{"compound": "gamma′-Co4N", "system": "+3% biaxial strain in the (111) plane", "method": "r²SCAN+rVV10", "calculated band-gap energy [eV]": 0.00}
{"compound": "ordered Sc0.5Al0.5N", "space_group": "P4/mmm, #123", "system": "+1.2% biaxial strain in the (001) plane", "method": "r²SCAN", "atomic volume [Å3/atom]": 10.2}
{"compound": "Pd2Sc3Zn3", "space_group": "P-62m, #189", "method": "GGA-PBEsol", "elastic stiffness constant C33 [GPa]": 123.3, "elastic stiffness constant C44 [GPa]": 40.70, "polycrystalline Poisson's ratio ν (Hill average)": 0.340, "polycrystalline longitudinal sound velocity [km/s]": 4.678, "transverse sound velocity vt of the polycrystalline aggregate [km/s]": 2.305, "Debye temperature from elastic constants [K]": 296.4}
{"compound": "MoNV", "space_group": "P4/nmm, #129", "method": "HISS", "lowest ω_opt(Γ) (< 0 if imaginary) [cm-1]": 112.1}
{"compound": "Cu3LaO6Y2", "space_group": "C2/m, #12", "method": "GGA-PBEsol", "atomic volume [Å3/atom]": 15.9}
{"compound": "ordered Sc0.75In0.25N", "space_group": "Pm-3m, #221", "system": "at 1.5 GPa", "method": "PET-OMat-S (machine-learned potential)", "directionally averaged lattice thermal conductivity κL at 300 K [W/m-K]": 15.68, "κl,avg (300 K, no isotope scattering) [W/m-K]": 15.69}
{"compound": "AlBiHf", "space_group": "P4/nmm, #129", "method": "GGA-PBEsol", "DOS near EF (about ±0.2 eV) [states/eV per atom]": 0.377}
{"compound": "CdIn2S4", "space_group": "I4/m", "method": "HSE", "lowest ω_opt(Γ) (< 0 if imaginary) [cm-1]": 69.66}
{"compound": "Br3KRb2", "space_group": "P-3m1, #164", "method": "HSE", "enthalpy of formation [eV per atom]": -1.93}
{"compound": "Cd2SSeTe2Zn2", "space_group": "Fmm2, #42", "method": "HSE", "enthalpy of formation [eV per atom]": -0.68}
{"compound": "SSn", "space_group": "Cmc21, #36", "system": "at 2 GPa", "expt.": "SSn (Pnma) at ambient pressure: volume = 24.54 Å³/atom (diffraction)", "method": "r²SCAN+rVV10", "atomic volume [Å3/atom]": 23.3}
{"compound": "P2Sr3", "space_group": "P-3m1, #164", "method": "r²SCAN", "remark": "doubtful: it relaxed to a cell whose proportions differ from the given one's by over 8%", "atomic volume [Å3/atom]": 31.6}